Crystal  Space group  observed  Functional  Remark  Energy of formation [eV/atom]
trigonal C2CsPtRb  P3m1, trigonal  -  MACE-MPA-0 (machine-learned potential)  -  -0.13
orthorhombic Ag6Cu2Zn  Fmmm, orthorhombic  -  PET-OMat-S (machine-learned potential)  -  0.02
rhombohedral Pb4S5Sn  R-3m, rhombohedral  -  HSE  -  -0.51
ZrP12  Fm-3m  -  TM  -  0.78
MnPt  P4/mmm  -  GGA-PBEsol  -  -0.40
Ga7AlTe3Se5  P3m1  -  HSE06+D3(BJ)  doubtful: it includes the strain energy of another functional's geometry  -0.55
monoclinic Nb2Pt2S7Te  Pm, monoclinic  -  r2SCAN+D3(BJ)  -  -0.73
zinc blende CdSe  -  CdSe (P63mc): formation enthalpy -143 kJ/mol (298 K, experimental value quoted from handbooks)  rev-vdW-DF2  -  -0.56
cubic AuFe4Ta  F-43m, cubic  -  MACE-MPA-0 (machine-learned potential)  -  -0.09
hexagonal BPt2  P63/mmc, hexagonal  -  r2SCAN-L  -  -0.14
monoclinic Al2Au2SeTe3  C2, monoclinic  -  MS2  doubtful: it includes the strain energy of another functional's geometry  -0.33
Ta3MoN2  P3m1  -  r²SCAN  -  -0.70
tetragonal HgMg2Ti  P4/mmm, tetragonal  -  WC  -  -0.08
tetragonal CdTe4Zn3  I-42m, tetragonal  -  GGA-PBEsol  -  -0.39
tetragonal Al3Cr4Nb  P4/mmm, tetragonal  -  HSE  -  -0.01
tetragonal Ge2O8SnZr  P-42m, tetragonal  -  GGA-PBEsol  -  -1.96